Computed values

| formula | space group | system | observed | functional | remark | average volume per atom [Å³ per atom] |
|---|---|---|---|---|---|---|
| monoclinic ordered Hg0.4Cd0.6 | C2/m | - | - | DFT (LDA) | doubtful: it relaxed to a cell whose proportions differ from the given one's by over 8% | 21.3 |
| trigonal Ga2Al2AsP3 | P3m1 | - | - | DFT (r2SCAN) | - | 21.0 |
| orthorhombic ordered In0.25Ga0.75As | Pmm2 | +1% biaxial strain in the (010) plane | - | GFN1-xTB (tight binding) | - | 24.6 |
| triclinic AgMnInS3 | P1 | - | - | N12 | - | 22.3 |
| SiO2 | P6322 | +1.6% uniaxial strain along [0001] | unstrained SiO2 (P3221): volume 12.56 Å³/atom (diffraction) | SCAN+rVV10 | - | 15.6 |
| trigonal RaMgPH | P3m1 | +1% biaxial strain in the (0001) plane | - | hybrid DFT (HSE06) | - | 22.8 |
| cubic AgGaC4N4 | P-43m | - | - | DFT (r2SCAN) | - | 23.5 |
| ZrCuSn | P63/mmc | - | - | rSCAN | - | 18.6 |
| tetragonal HfZr4Zn3 | P4/mmm | - | - | DFT (r2SCAN) | doubtful: it relaxed to a cell whose proportions differ from the given one's by over 8% | 19.6 |
| cubic PdAl2 | Fm-3m | +2.4% biaxial strain in the (001) plane | - | hybrid DFT (HSE06) | - | 17.5 |
| rhombohedral IrPt | R-3m | - | - | DFT-PBEsol | - | 14.5 |
| monoclinic OsRuFe2P8 | C2/m | +1% uniaxial strain along [001] | - | SevenNet-0+D3(BJ) (machine-learned potential) | - | 13.3 |
| BaMgAg2Al2 | P-3m1 | - | - | DFT-PBEsol | - | 23.4 |
| Zr3Ga | P63/mmc | - | - | MS1 | - | 20.6 |
| orthorhombic Rb2InGaH4 | Amm2 | - | - | DFT (LDA) | - | 19.8 |
| YAgGa | P-6m2 | - | - | PET-OMAD-S (machine-learned potential) | - | 20.4 |
| rhombohedral Ge7S5SeTe | R3m | - | - | PBE0 | doubtful: it relaxed to a cell whose proportions differ from the given one's by over 8% | 22.5 |
| triclinic W8NbMo | P-1 | - | - | BEEF-vdW | - | 16.3 |
| Zn2CdHg3O6 | P1 | - | - | DFT (r2SCAN) | - | 15.1 |
| trigonal MgCdSSe | P3m1 | -1.5% biaxial strain in the (0001) plane | - | PET-OMAD-S (machine-learned potential) | - | 24.9 |
| tetragonal TaRu2In | P4/mmm | - | - | hybrid DFT (HSE06) | - | 16.0 |
| Fr2Se3 | Cmc21 | - | - | PET-MAD-S 1.6+D3(BJ) (machine-learned potential) | - | 39.2 |
| trigonal Sc2HfIr2 | P-3m1 | +0.75% uniaxial strain along [11-20] | - | DFT (r2SCAN) | - | 19.7 |
| monoclinic Pd3Sn4 | C2/m | - | - | SG4 | - | 20.1 |